MnNbI4Cl2 in C2 was studied in r2SCAN+U+rVV10 (remark: the magnetic order is undecided), where its largest atomic moment equals 4.52 μB, its magnetisation equals 0.17 T and its lead of parallel spins over the best other order equals -2 meV per magnetic atom.
MnYGe in #194 was studied in r²SCAN, where its largest atomic moment equals 3.80 μB, its magnetisation equals 0.00 T, its size of the spin polarisation at Fermi level equals 0.0 % and its lead of parallel spins over the best other order equals -121.2 meV per magnetic atom.
Within r2SCAN+U+rVV10, MnNi2Tl3Cl9 in #166 is found to have a largest atomic moment of 4.44 μB, a magnetisation of 0.00 T and a lead of parallel spins over the best other order of -52 meV per magnetic atom.
AgVI3 in R-3 was studied in r2SCAN+rVV10, where its largest atomic moment equals 2.67 μB, its magnetisation equals 0.22 T and its lead of parallel spins over the best other order equals 1 meV per magnetic atom.
Within r²SCAN, Co3Li4H12 in #229 is found to have a largest atomic moment of 0.34 μB, a magnetisation of 0.09 T, a size of the spin polarisation at Fermi level of 100 % and a lead of parallel spins over the best other order of 21 meV per magnetic atom.
Within r²SCAN, ilmenite-type SnMnO3 is found to have a largest atomic moment of 4.15 μB, a magnetisation of 0.00 T and a lead of parallel spins over the best other order of -20 meV per magnetic atom.
Within r²SCAN, KCuCoSe2 in I-4m2 is found to have a largest atomic moment of 2.21 μB and a magnetisation of 0.00 T.
Within r2SCAN+U, CrFeBi2O6 in #12 is found to have a largest atomic moment of 3.89 μB, a magnetisation of 0.00 T and a lead of parallel spins over the best other order of -88.7 meV per magnetic atom.
MnCu2CaO6 in #12 was studied in r2SCAN+U, where its largest atomic moment equals 2.66 μB, its magnetisation equals 0.00 T and its lead of parallel spins over the best other order equals -47 meV per magnetic atom.
orthorhombic TiYO3 was studied in r2SCAN+U, where its largest atomic moment equals 0.68 μB, its magnetisation equals 0.20 T and its lead of parallel spins over the best other order equals 2 meV per magnetic atom. When it is measured, the ordered moment is 0.753 μB (for Ti, the component along the 7.6 Å axis, at 2 K, by neutron diffraction, on a powder) and the saturation moment per atom is 0.16 μB (orthorhombic GdFeO3-type perovskite, single crystal, magnetometry).
Within r²SCAN, Ca2Co3Ge5 in C2/c is found to have a largest atomic moment of 1.03 μB, a magnetisation of 0.00 T, a size of the spin polarisation at Fermi level of 0.0 % and a lead of parallel spins over the best other order of -1 meV per magnetic atom.
Within r2SCAN+U, Fe3LiO5 in #12 (remark: the magnetic order is undecided) is found to have a largest atomic moment of 3.96 μB, a magnetisation of 0.00 T and a lead of parallel spins over the best other order of -169 meV per magnetic atom.